First-principles data

We ran DFT (PBE) on the titanium platinum silicide Ti3PtSi4 [Pm] (+3% biaxial strain in the (001) plane) and found that its volume is 15.2 Å³ per atom.

When NbO2 [I41/amd] (-0.5% uniaxial strain along [110]) is calculated with DFT (PBEsol), the volume is 11.6 Å³ per atom. When unstrained NbO2 (I41/a) is measured, the volume is 11.68 Å³/atom (diffraction).

When wurtzite SnC [P63mc] is calculated with PET-OMAD-S (machine-learned potential), the volume is 15.9 Å³ per atom.

We ran PET-OMat-S (machine-learned potential) on Ga4PAs2Sb [Pmm2] and found that its volume is 24.5 Å³ per atom.

When intermetallic Na2CdPb [F-43m] is calculated with PET-OMat-S (machine-learned potential), the volume is 26.5 Å³ per atom. Experimentally, Na2CdPb (F-43m) has a volume of 25.22 Å³/atom (diffraction).

When intermetallic Sr2Co5Cd5 [P-6m2] is calculated with DFT (PBE), the volume is 20.3 Å³ per atom.

When intermetallic Ni3Sn4 [C2/m] (-0.8% biaxial strain in the (010) plane) is calculated with DFT (PBEsol), the volume is 17.3 Å³ per atom. In experiments on unstrained Ni3Sn4 (C2/m), the volume is 17.86 Å³/atom (diffraction).

We ran DFT (PBEsol) on tungsten phosphide (WP) [P6_3/mmc] and found that its volume is 14.2 Å³ per atom. Experiment gives WP (Pnma) a volume of 14.39 Å³/atom (diffraction).

When Ta2ZrTiO8 [Pmm2] is calculated with DFT (PBEsol), the volume is 10.4 Å³ per atom.

We ran DFT (PBE) on rock-salt lanthanum monosulfide [Fm-3m] and found that its volume is 25.4 Å³ per atom. Measurements on it find a volume of 25.08 Å³/atom (diffraction).

When intermetallic TaW [P4/nmm] is calculated with EAM (force field), the volume is 16.8 Å³ per atom.

We ran DFT (PBEsol) on BaZrAl8 [C2/m] (+3.6% uniaxial strain along [010]) and found that its volume is 20.6 Å³ per atom.

We ran MACE-MPA-0 (machine-learned potential) on intermetallic Re3Ru5 [Pmm2] and found that its volume is 14.3 Å³ per atom.

When K2AgSbCl6 [Fm-3m] (at 4 GPa) is calculated with PET-OMat-S (machine-learned potential), the volume is 27.3 Å³ per atom.

When intermetallic AgIn [P4/mmm] (+3.6% biaxial strain in the (001) plane) is calculated with revPBE+D3(BJ), the volume is 20.2 Å³ per atom.

When GeSi5 [C2/m] (-4.5% uniaxial strain along [010]) is calculated with DFT-LDA, the volume is 19.6 Å³ per atom.

When the gallium aluminum phosphide Ga2AlP3 [I-4m2] (-1.5% biaxial strain in the (001) plane) is calculated with DFT (PBE), the volume is 20.8 Å³ per atom.

When Pb4Sn2S4TeSe [Amm2] is calculated with SevenNet-0 (machine-learned potential), the volume is 29.4 Å³ per atom.

We ran DFT (PBEsol) on intermetallic CoCuAl2 [P4/mmm] and found that its volume is 12.1 Å³ per atom.

We ran DFT (PBEsol) on silver (Ag) [Im-3m] and found that its volume is 16.8 Å³ per atom. In the lab, Ag (Fm-3m) shows a volume of 17.06 Å³/atom (diffraction).

We ran DFT (PBE) on intermetallic HfZr3Cu2 [P2/m] and found that its volume is 19.3 Å³ per atom.

We ran PET-OMat-S (machine-learned potential) on the zirconium chromium nitride ZrCrN2 [P4/mmm] (+0.75% biaxial strain in the (001) plane) and found that its volume is 11.0 Å³ per atom.

We ran DFT (PBEsol) on ScTaFe4 [P-6m2] (spins ferromagnetic) and found that its volume is 12.9 Å³ per atom.

When PbSb2Te4 [R-3m] is calculated with DFT-LDA, the volume is 31.6 Å³ per atom.

When α-tin [Fd-3m] is calculated with PET-MAD-S 1.6 (machine-learned potential), the volume is 35.6 Å³ per atom. In experiments on it, the volume is 34.19 Å³/atom (diffraction).

We ran DFT-LDA on Fe3Pd [R-3m] and found that its volume is 12.0 Å³ per atom. In the lab, Fe3Pd (Pm-3m) shows a volume of 13.91 Å³/atom (diffraction).

When AuCu9In2 [Cmmm] (at 6 GPa) is calculated with DFT (PBE), the volume is 13.5 Å³ per atom.

When Ga4NPAs2 [P-42m] (Imm2 order with 100% unlike pairs) is calculated with GFN1-xTB (tight binding), the volume is 20.5 Å³ per atom.

We ran DFT (PBEsol) on the hafnium tin oxide HfSn3O8 [P2] and found that its volume is 12.0 Å³ per atom.

When the titanium zirconium oxide TiZr2O6 [Immm] (at 5 GPa) is calculated with rigid-ion Morse (force field), the volume is 10.5 Å³ per atom.

We ran PET-OMAD-S (machine-learned potential) on the tantalum niobium carbide TaNbC2 [P-6m2] (at 5 GPa) and found that its volume is 12.7 Å³ per atom.

We ran PET-OMAD-S+D3(BJ) (machine-learned potential) on Sn3SiS2Se6 [P-3m1] and found that its volume is 21.9 Å³ per atom.